Computed values

Formula	Space group	Case	Theory	Remark	Result	experimental value
Ti2Sn	P63/mmc	-	HSE06 hybrid DFT	without LO-TO splitting	highest zone-center phonon 295 cm-1	-
triclinic Ag3CuGe2S4Te2	P1, #1	-	MACE-MPA-0 (machine-learned potential)	-	shear modulus (Hill average) 13.14 GPa; Young's modulus (Hill average) 35.89 GPa; highest zone-centre vibration of the computed cell 340.4 cm⁻¹; energy of mixing from Ag2GeS2Te and Cu2GeS2Te in the Imm2 structure 2.570 meV/atom; Poisson's ratio (Hill average) 0.366; longitudinal speed of sound in a polycrystal 3.490 km/s	-
ReSTe	P-6m2	-	DFT (PBEsol)	-	density of states within about 0.2 eV of the Fermi level 0.899 states/eV per atom	-
rhombohedral CdPb3Se2Te2	R3m, #160	-	DFT-LDA	-	electron effective mass 0.45 m_e	-
trigonal SnSi3 (tin silicide)	P3m1, #156	-	evGW@r2SCAN	-	computed band gap 0.61 eV	-
Ta6AgSn	Pm-3	-	MS-PBEl	doubtful: the average over energy may be far from the value at the Fermi level itself, and can even change the other way	density of states within about 0.2 eV of the Fermi level 1.391 states/eV per atom	-
trigonal Lu2O2Te	P-3m1, #164	-	r2SCAN meta-GGA	doubtful	mean electronic relative permittivity 6.168; long-wavelength refractive index (mean over directions) 2.484	-
orthorhombic Cs2GeP2	Ibam, #72	-2.4% biaxial strain in the (100) plane	DFT (PBEsol)	-	lowest optical phonon at the zone centre (negative if imaginary) 41.82 cm⁻¹	-
monoclinic InB3N4	Cm, #8	-1% biaxial strain in the (001) plane	r2SCAN meta-GGA	-	energy relative to the unstrained cell 3.188 meV/atom; mean in-plane stress, positive in tension -5.589 GPa	-
Be3Mg2CdSe6	C2	-	r2SCAN+D4	-	electron effective mass 0.22 m_e	-
rhombohedral AlGaNP	R3m, #160	-	DFT (PBEsol)	-	lowest optical phonon at the zone centre (negative if imaginary) 116.0 cm⁻¹	-
trigonal Ir3Si2 (iridium silicide)	P-3m1, #164	-	PET-OMAD-S (machine-learned potential)	-	formation energy -0.64 eV/atom	-
rhombohedral Ta2W3Mn intermetallic	R-3m, #166	-	HSE06 hybrid DFT	-	computed band gap 0.00 eV	-
orthorhombic Cu5Ga intermetallic	Cmmm, #65	+2% biaxial strain in the (001) plane	HSE06 hybrid DFT	-	computed band gap 0.00 eV	-
tetragonal Cs2TlVSe4 (cesium thallium vanadium selenide)	I-42m, #121	-1.5% uniaxial strain along [110]	r2SCAN meta-GGA	without LO-TO splitting	highest zone-center phonon 380 cm-1	-
SiO2	C2	-2.4% biaxial strain in the (010) plane	DFT (PBEsol)	-	lowest optical phonon at the zone centre (negative if imaginary) 39.49 cm⁻¹	-
tetragonal CsBiF4 (cesium bismuth fluoride)	P4/mmm, #123	-	HSE06+BSE	-	binding energy of the lowest direct exciton 0.906 eV; energy of the lowest bright exciton 5.012 eV; refractive index at 589 nm with excitons 1.826	-
trigonal In2GaAs3 (indium gallium arsenide)	P3m1, #156	-	DFT (PBEsol)	-	lowest optical phonon at the zone centre (negative if imaginary) 38.58 cm⁻¹; mean lattice thermal conductivity at 300 K 15.29 W/(m K); lattice thermal conductivity across the c axis at 300 K 15.53 W/(m K); lattice thermal conductivity along the c axis at 300 K 14.81 W/(m K); mean lattice thermal conductivity at 300 K with a single isotope of each element 15.36 W/(m K)	-
orthorhombic NaPS3	Immm, #71	-	r2SCAN+SOC	-	formation energy -0.67 eV/atom	-
Lu2CN2O2	P63/mmc	-	SevenNet-l3i5 (machine-learned potential)	-	formation energy -2.27 eV/atom	-
orthorhombic Ta3WNi2 intermetallic	Fmm2, #42	-	EAM (force field)	-	volume 15.0 Å³/atom	-
orthorhombic ZrPb3O8 (zirconium lead oxide)	C222, #21	-	r2SCAN meta-GGA	-	highest zone-centre vibration of the computed cell 695.7 cm⁻¹	-
tetragonal KCuC2 (potassium copper carbide)	P4/mmm, #123	-	r2SCAN+SOC	-	volume 22.3 Å³/atom	KCuC2 (P42/mmc): volume = 22.92 Å³/atom (diffraction)
NaLiBe2As2	P-3m1	-	r2SCAN meta-GGA	-	hole mass (harmonic mean over directions) 0.358 m_e; shear modulus (Hill average) 38.03 GPa; Young's modulus (Hill average) 90.82 GPa; elastic constant C11 179.4 GPa; elastic constant C12 40.28 GPa	-
ZrHf2S2Se4	P3m1	on the lattice of ZrPt2S2Se4	rVV10	-	lowest optical phonon at the zone centre (negative if imaginary) 35.33 cm⁻¹	-
rhombohedral NaIBr2	R-3m, #166	-	r2SCAN meta-GGA	-	formation energy -1.06 eV/atom	-
Mg2STe	R3m	+4.5% biaxial strain in the (0001) plane	r2SCAN meta-GGA	-	energy relative to the unstrained cell 27.70 meV/atom; mean in-plane stress, positive in tension 3.393 GPa	-
orthorhombic Zr2VAlN2 (zirconium vanadium aluminum nitride)	Imm2, #44	on the lattice of Ti2VAlN2	r2SCAN meta-GGA	-	Drude plasma energy (mean over directions) 3.332 eV; resistivity times mean free path, ρλ (mean over directions) 13.49 10⁻¹⁶ Ω m²	-
triclinic AuInTe2 (gold indium telluride)	P1, #1	-	DFT (PBEsol)	-	formation energy -0.13 eV/atom	-
trigonal BaCaZn2Ge2 (barium calcium zinc germanide)	P-3m1, #164	-	MACE-MPA-0 (machine-learned potential)	-	lowest optical phonon at the zone centre (negative if imaginary) 50.99 cm⁻¹	-
tetragonal Li5PS	P4/mmm, #123	-0.8% uniaxial strain along [001]	vdW-DF-cx	-	computed smallest direct gap 2.076 eV	-
Heusler TiCo2Sn	Fm-3m	-	r2SCAN meta-GGA	-	volume 13.9 Å³/atom	volume = 13.96 Å³/atom (diffraction)